With optB88-vdW, we obtain for Cl1 Nb1 Sb1 (R3m) a density of states within about 0.2 eV of the Fermi level of 0.567 states/eV per atom and a mean Fermi velocity of 4.037 10⁵ m/s.

With DFT-PBE, we obtain for CoCu (P-6m2) a formation energy of 0.15 eV/atom.

With DFT-PBEsol, we obtain for Al5 Co2 Mn1 Ni1 Pt1 (Pm) a formation energy of -0.59 eV/atom.

Calculations on As4 Cl3 P3 (Pc) ((001) in-plane biaxial strain of +0.75%) with HSE06@PBE yield a computed smallest direct gap of 1.251 eV.

With GW (G0W0 from PBE), we obtain for ordered Mg₀.₅Zn₀.₅O (P4/mmm) ((001) in-plane biaxial strain of -0.75%) a computed smallest direct gap of 4.624 eV. Experimentally, Mg0.5Zn0.5O (alloy, P63mc) has a band gap of 4.5 eV (film).

With DFT-PBE, we obtain for dinickel germanide (Pnma) (+1% biaxial strain in (100), no Poisson relaxation) a density of states within about 0.4 eV of the Fermi level of 0.513 states/eV per atom, an energy relative to the unstrained cell of 2.883 meV/atom and a mean in-plane stress, positive in tension of 3.867 GPa.

Calculations on Nb1 S4 W1 (P6̄m2) ((0001) in-plane biaxial strain of +0.5%) with LAK yield a density of states within about 0.2 eV of the Fermi level of 0.427 states/eV per atom.

Calculations on Al1 As4 B3 (Imm2) with PBE+D3(BJ) (remark: doubtful: it relaxed to a cell whose proportions differ from the given one's by over 8%) yield an electron effective mass of 0.15 m_e.